- cubic PbCuBS3 in #198: DFT-HSE06 calculated smallest direct band-gap energy E_g,dir 2.27 eV
- hexagonal CaAuSb in #186: r²SCAN+rVV10 volume per atom 24 A^3/atom [experiment: CaAuSb (P63/mmc): volume = 23.85 Å³/atom (diffraction)]
- cubic Pa3Te(1 1 1) in #221: DFT-PBE work function φ 3.2 eV
- BiIrTe in P21/c: r²SCAN+rVV10 volume per atom 24 A^3/atom